r2SCAN+rVV10 run on TlGaSSe (P3m1) finished: theoretical minimum direct band gap = 0.384 eV
RPBE+U run on HfWO4 (I-4m2) finished: density of electronic states g(E) within roughly 0.2 eV on either side of the Fermi level = 0.428 states/eV per atom
GGA-PBEsol run on Ta2NbP3 (P-3m1) finished: volume = 15.8 Å³/atom
r²SCAN run on TiTaC (P3m1) finished: density of electronic states g(E) within roughly 0.2 eV on either side of the Fermi level = 0.896 states/eV per atom, average Fermi velocity = 2.839 10⁵ m/s
GGA-PBE run on CdSnP2 chalcopyrite finished: theoretical band gap = 0.44 eV; vs measured: band gap 1.17 eV (chalcopyrite)
GGA-PBE run on Mn3Fe3GaGe (P4mm), biaxial ε_∥ = +1.5%, (001) plane finished: lattice parameter a = 3.680 angstrom, unit cell dimension c = 7.217 angstrom, ρ_calc = 8.066 g/cc, average distance from each atom to its closest neighbor = 2.565 angstrom, shortest Mn nearest-neighbour distance = 2.572 angstrom, longest Mn–neighbour distance in the first coordination sphere = 2.602 angstrom
GGA-PBE run on α-Si3N4, +0.8% uniaxial strain parallel to [11-20] finished: lattice parameter a = 7.835 angstrom, unit cell dimension c = 5.669 angstrom, ρ_calc = 3.076 g/cc, average distance from each atom to its closest neighbor = 1.747 angstrom, shortest N nearest-neighbour distance = 1.739 angstrom, longest N–neighbour distance in the first coordination sphere = 1.768 angstrom; vs measured: unstrained Si3N4 (α, P31c): a = 7.752, c = 5.62 Å (wool, X-ray diffraction), density 3.19 g/cm³ (powder, X-ray density, X-ray diffraction)
PET-OMat-S (machine-learned potential) run on wurtzite InP (P63mc) (remark: without LO-TO splitting) finished: top zone-centre optical mode = 313 1/cm; vs measured: InP (zincblende, F-43m): highest zone-centre phonon 308.2 cm⁻¹ (4.2 K, quoted from earlier work)
MEAM (force field) run on hcp Fe (remark: without LO-TO splitting) finished: top zone-centre optical mode = 257 1/cm
HSE06@PBE run on NaAgClBr (R3m), +3% biaxial strain in the (0001) plane, other dimensions held finished: theoretical band gap = 3.46 eV
GGA-PBE run on Cu3TeS3Cl (R3m) (remark: without LO-TO splitting) finished: top zone-centre optical mode = 332 1/cm; vs measured: highest zone-centre phonon 359 cm⁻¹ (powder, Raman)
rVV10 run on GeTe (P63mc) finished: ρ_calc = 4.652 g/cc, average distance from each atom to its closest neighbor = 2.830 angstrom, lattice parameter a = 5.109 angstrom, unit cell dimension c = 6.324 angstrom, shortest interatomic distance involving Ge = 2.830 angstrom; vs measured: GeTe (R3m): density 6.19 g/cm³ (298 K)
GGA-PBEsol run on ordered Sn0.25Si0.25Ge0.5 (P-4m2) finished: enthalpy of formation = 0.06 eV per atom
WC run on α-NaS finished: volume = 22.5 Å³/atom; vs measured: NaS (R-3m): volume 26.23 Å³/atom (diffraction)
HSE06@PBE run on AgNbCl6, atomically thin sheet, keeping the NaNbCl6 lattice finished: theoretical minimum direct band gap = 3.225 eV
MACE-MPA-0 (machine-learned potential) run on V4Ni4PbSi3 (P-43m) finished: bulk modulus = 138 GPa
PET-MAD-S 1.6 (machine-learned potential) run on ordered AgTa0.5Nb0.5O3 (R3), biaxial ε_∥ = +3%, (0001) plane finished: volume = 12.5 Å³/atom
GGA-PBEsol run on BaCuGaP2 (I-4m2), +0.5% uniaxial strain parallel to [100] (remark: doubtful) finished: density of electronic states g(E) within roughly 0.2 eV on either side of the Fermi level = 0.115 states/eV per atom, uniaxial tensile stress (negative in compression) = 0.557 GPa
HSE06@PBE run on monoclinic HfO2 finished: theoretical minimum direct band gap = 5.938 eV; vs measured: smallest direct gap 5.61 eV (monoclinic, powder, 300 K, diffuse reflectance)
GGA-PBE run on ordered PbS0.75Se0.25 (R-3m), -1.6% uniaxial strain parallel to [0001] (remark: without LO-TO splitting) finished: top zone-centre optical mode = 222 1/cm
GGA-PBE run on GeSe2 (I-42d), +1.5% uniaxial strain parallel to [001] finished: mean transverse strain ε_trans = -0.811 %
SevenNet-0 (machine-learned potential) run on Cs4GaVCl12 (R-3m) finished: volume = 32.6 Å³/atom
GGA-PBE run on NbSiC2 (P63mc), uniaxial [11-20] strain of -2.4%, laterally clamped finished: average distance from each atom to its closest neighbor = 1.947 angstrom, shortest Si nearest-neighbour distance = 1.901 angstrom, longest Si–neighbour distance in the first coordination sphere = 1.947 angstrom
GGA-PBEsol run on CuAu-ordered InGaSb2 (P-4m2), +5.4% shear strain between [110] and [001] finished: average distance from each atom to its closest neighbor = 2.689 angstrom, shortest In nearest-neighbour distance = 2.786 angstrom, longest In–neighbour distance in the first coordination sphere = 2.818 angstrom
r2SCAN+rVV10 run on BeZrCTe (R3m) finished: density of electronic states g(E) within roughly 0.2 eV on either side of the Fermi level = 0.671 states/eV per atom, average Fermi velocity = 3.945 10⁵ m/s
GGA-PBE run on cubic perovskite PbVO3 finished: volume = 11.9 Å³/atom; vs measured: PbVO3 (P4mm): volume 13.45 Å³/atom (90 K, diffraction)
r²SCAN run on Ti2WGe6 (C222), biaxial ε_∥ = -3%, (001) plane finished: density of electronic states g(E) within roughly 0.2 eV on either side of the Fermi level = 0.294 states/eV per atom, strain energy = 32.88 meV atom⁻¹, average of the two in-plane principal stresses (tension taken as positive) = -12.04 GPa
LDA run on 1T-PtSe2, biaxial ε_∥ = -1.5%, (0001) plane (remark: without LO-TO splitting) finished: top zone-centre optical mode = 226 1/cm
GGA-PBEsol run on ZrNi7Si8 (Cmmm) finished: enthalpy of formation = -0.41 eV per atom
GGA-PBE run on CoCu2Ni (Cmmm) finished: ρ_calc = 8.879 g/cc, average distance from each atom to its closest neighbor = 2.485 angstrom, lattice parameter a = 4.970 angstrom, lattice constant b = 7.413 angstrom, unit cell dimension c = 2.485 angstrom, mean bond length between the Cu site and its 12 nearest neighbours = 2.531 angstrom
GGA-PBE run on CaTlScN2 (R3m) (remark: doubtful) finished: electron effective mass m* = 2.08 m_e
PET-OMat-S (machine-learned potential) run on Ni2CoPd (P4/mmm) finished: volume = 12.0 Å³/atom